Computed values

AlGaTaTi (Pmmm, orthorhombic) by MACE-MPA-0 (machine-learned potential) (remark: without LO-TO splitting) → top optical phonon 256 cm⁻¹
NiIr5 (P4/mmm, tetragonal), (110)-plane biaxial strain: -2% by PBEsol (remark: without LO-TO splitting) → top optical phonon 277 cm⁻¹
SnLaAl (I4/mmm, tetragonal) by SevenNet-0 (machine-learned potential) (remark: without LO-TO splitting) → top optical phonon 230 cm⁻¹
Co2RhNb (P4/mmm, tetragonal) by HSE06 (remark: without LO-TO splitting) → top optical phonon 280 cm⁻¹
Pb8SSe3Te4 (R-3m, rhombohedral) by PBEsol (remark: without LO-TO splitting) → top optical phonon 150 cm⁻¹
Al7GaN4As4 (R3m, rhombohedral) by PET-OMAD-S (machine-learned potential) (remark: without LO-TO splitting) → top optical phonon 715 cm⁻¹
PtAg3 (Pm-3m), +2% uniaxial strain along [001] by WC (remark: without LO-TO splitting) → top optical phonon 196 cm⁻¹
Mo3WTe8 (Imm2, orthorhombic), biaxially strained by +3% in the (010) plane, cell otherwise fixed by r²SCAN+rVV10 (remark: without LO-TO splitting) → top optical phonon 285 cm⁻¹
Au2KCs3P2 (Pm, monoclinic) by r2SCAN (remark: without LO-TO splitting) → top optical phonon 299 cm⁻¹
Cs3RbTe2 (P-4m2) by LDA (remark: without LO-TO splitting) → top optical phonon 88 cm⁻¹
Co2LaMgP2 (P-3m1, trigonal) by r2SCAN (remark: without LO-TO splitting) → top optical phonon 401 cm⁻¹
PdCaBa (P21/m, monoclinic) by r2SCAN (remark: without LO-TO splitting) → top optical phonon 176 cm⁻¹
CsLiNiF6 (P312), on the lattice of CsLiPdF6 by PBEsol (remark: without LO-TO splitting) → top optical phonon 627 cm⁻¹
B2 CoAl (Pm-3m), +3% biaxial strain in the (111) plane, other dimensions held by r2SCAN (remark: without LO-TO splitting) → top optical phonon 341 cm⁻¹
gamma-TiCu (P4/nmm), +4.5% shear strain between [100] and [001] by r2SCAN (remark: without LO-TO splitting) → top optical phonon 316 cm⁻¹
Ba4SiGeO8 (Pmn21, orthorhombic), at 4 GPa by PET-OMat-S (machine-learned potential) (remark: without LO-TO splitting) → top optical phonon 893 cm⁻¹
Zr2TiNiSi4 (Pm) by PBEsol (remark: without LO-TO splitting) → top optical phonon 409 cm⁻¹
Pt2Ti (Immm, orthorhombic) by HSE06 (remark: without LO-TO splitting) → top optical phonon 221 cm⁻¹
Sb4Se3 (R-3m), at 2 GPa by rVV10 (remark: without LO-TO splitting) → top optical phonon 185 cm⁻¹
ZnS (P63mc, hexagonal), ε_[1-100] = +0.5%, uniaxial by PBEsol (remark: without LO-TO splitting) → top optical phonon 338 cm⁻¹ [experiment: unstrained ZnS (F-43m): highest zone-centre phonon = 277 cm⁻¹ (Raman scattering at room temperature)]
cubic Cu3N by HSE06 (remark: without LO-TO splitting) → top optical phonon 661 cm⁻¹ [experiment: Cu3N (cubic anti-ReO3, Pm-3m): highest zone-centre phonon = 629.1 cm⁻¹ (film, FTIR reflectivity and transmissivity)]
Au2Nb5Ta3 (Amm2, orthorhombic) by PBEsol (remark: without LO-TO splitting) → top optical phonon 222 cm⁻¹
AlPt3 (Pm-3m, cubic), (110)-plane biaxial strain: -1.6% by CHGNet 0.3.0 (machine-learned potential) (remark: without LO-TO splitting) → top optical phonon 223 cm⁻¹
InLaSe2 (P21, monoclinic) by PBE0 (remark: without LO-TO splitting) → top optical phonon 205 cm⁻¹